Calculated properties

Formula & Space group & System & Functional & Remark & Result & measured \\
\hline
rhombohedral Ni$_2$SSe$_2$ & #166 & at 3 gigapascals & LDA+SOC & - & electronic density of states near the Fermi level (within about 0.2 eV) 0.594 states/eV per atom & - \\
tetragonal GaMnSc & #129 & - & SevenNet-l3i5 (machine-learned potential) & - & arithmetic mean of the Voigt and Reuss shear moduli 27.46 GPa; isotropic Young's modulus in the Voigt–Reuss–Hill (VRH) scheme 74.55 GPa; elastic stiffness constant C$_{11}$ 96.45 GPa; elastic stiffness constant C$_{12}$ 83.48 GPa; elastic stiffness constant C$_{13}$ 70.72 GPa; elastic stiffness constant C$_{33}$ 151.3 GPa & - \\
monoclinic AlPd$_2$Ni$_3$ & #12 & - & TASK & - & electronic density of states near the Fermi level (within about 0.2 eV) 0.989 states/eV per atom & - \\
MnFe2Pd2Ni7 & Pmm2 & -1.5% biaxial strain in the (001) plane & MACE-MPA-0 (machine-learned potential) & - & energy relative to the unstrained structure 4.608 meV per atom; mean in-plane stress (negative in compression) -4.242 GPa & - \\
Sn2Ta2SSe7 & P3m1 & -1.6% biaxial strain in the (0001) plane & HSE06+D3(BJ) & - & electronic density of states near the Fermi level (within about 0.4 eV) 0.248 states/eV per atom & - \\
orthorhombic elemental fluorine (F) & #69 & at 6 gigapascals & HSE06+D3 & doubtful & hole effective mass (harmonic mean over directions) 2.563 m0 & - \\
Nb3Mn5Co3Zn & P3m1 & +1.5% uniaxial strain along [0001], other dimensions held & DFT-r2SCAN & doubtful & electronic density of states near the Fermi level (within about 0.4 eV) 0.986 states/eV per atom; near-E$_F$ spin polarization -14.66 %; maximum atom-resolved spin moment 2.502 μB & - \\
Be2Si2P3As & Pm & P1 order with 50% unlike pairs & r²SCAN+rVV10 & doubtful: the gap is so narrow that the bands may be inverted & hole effective mass (harmonic mean over directions) 0.318 m0 & - \\
zincblende aluminium nitride & - & at 3 gigapascals & vdW-DF-cx & - & volume 10.5 Å^3/atom & AlN (P63mc) at ambient pressure: volume = 10.43 Å³/atom (diffraction) \\
trigonal V$_2$Ta$_3$CN$_4$ & #156 & - & SG4 & - & volume 9.9 Å^3/atom & - \\
orthorhombic La$_4$Ge$_2$SSe & #65 & at 1 gigapascals & DFT-HSE06 & - & volume 28.2 Å^3/atom & - \\
Ir2Ga2Ge & P-3m1 & - & SCAN & - & electronic density of states near the Fermi level (within about 0.2 eV) 0.343 states/eV per atom & - \\
cubic GaNiW$_6$ & #200 & under biaxial strain of +1.2% in the (110) plane & DFT-HSE06 & - & electronic density of states near the Fermi level (within about 0.2 eV) 0.314 states/eV per atom & - \\
orthorhombic Cu$_4$AuRu & #47 & - & DFT-r2SCAN & - & volume 13.0 Å^3/atom & - \\
cubic GaMoF$_6$ & #225 & - & DFT-r2SCAN & - & magnetization M 0.38 μB/atom & - \\
hexagonal CuNiSr$_2$P$_2$ & #187 & - & HISS & - & elastic stiffness constant C$_{33}$ 126.9 GPa; elastic stiffness constant C$_{44}$ 43.28 GPa; ν$_H$ 0.266; polycrystalline longitudinal elastic wave velocity v$_l$ 5.259 km/s; transverse sound velocity v$_t$ of the polycrystalline aggregate 2.971 km/s; Debye temperature from elastic wave velocities 361.4 K & - \\
rhombohedral Sn$_2$NiMgO$_6$ & #146 & alternating spin-up and spin-down (10-10) planes & DFT-PBEsol & - & magnetization M 0.00 μB/atom & - \\
orthorhombic PdNa$_2$S$_2$ & #36 & - & vdW-DF3-opt1 & - & hole effective mass (harmonic mean over directions) 1.728 m0 & - \\
Ni3AuSn2 & P63/mmc & - & MACE-MPA-0 (machine-learned potential) & - & arithmetic mean of the Voigt and Reuss shear moduli 48.28 GPa; isotropic Young's modulus in the Voigt–Reuss–Hill (VRH) scheme 126.5 GPa; maximum phonon frequency at Γ (simulation cell) 237.3 cm-1; total energy minus that of the P6/mmm configuration in which 67% of pairs are unlike -96.70 meV per atom; ν$_H$ 0.310; polycrystalline longitudinal elastic wave velocity v$_l$ 4.198 km/s & - \\
cubic Pt$_7$Zr & #225 & - & DFT-r2SCAN & - & unit-cell edge length a 7.975 Å; ρ 19.08 g/cm^3; mean nearest-neighbour distance 2.820 Å; shortest bond length from Pt to its first coordination sphere 2.820 Å; distance from platinum to the furthest atom in its first coordination sphere 2.820 Å & - \\
tetragonal Ir$_6$AgRh & #123 & - & DFT-HSE06 & - & elastic stiffness constant C$_{33}$ 476.4 GPa; elastic stiffness constant C$_{44}$ 174.9 GPa; ν$_H$ 0.298; polycrystalline longitudinal elastic wave velocity v$_l$ 5.166 km/s; transverse sound velocity v$_t$ of the polycrystalline aggregate 2.771 km/s; Debye temperature from elastic wave velocities 380.0 K & - \\
monoclinic Ti$_3$Se$_4$ & #12 & [001] axis strained uniaxially by +1.5% & PET-OMat-S (machine-learned potential) & - & volume 19.9 Å^3/atom & - \\
hexagonal BiGa$_2$Cu$_6$Sb & #187 & - & DFT-r2SCAN & - & optical reflectivity at a wavelength of 589 nm 76.26 %; optical constant n at 589 nm 1.864; extinction coefficient κ (λ = 589 nm) 4.818; optical constant n at 193 nm 0.926; extinction coefficient κ (λ = 193 nm) 2.162 & - \\
cubic BiKN$_2$ & #227 & - & WC & - & computed energy gap 0.00 eV & - \\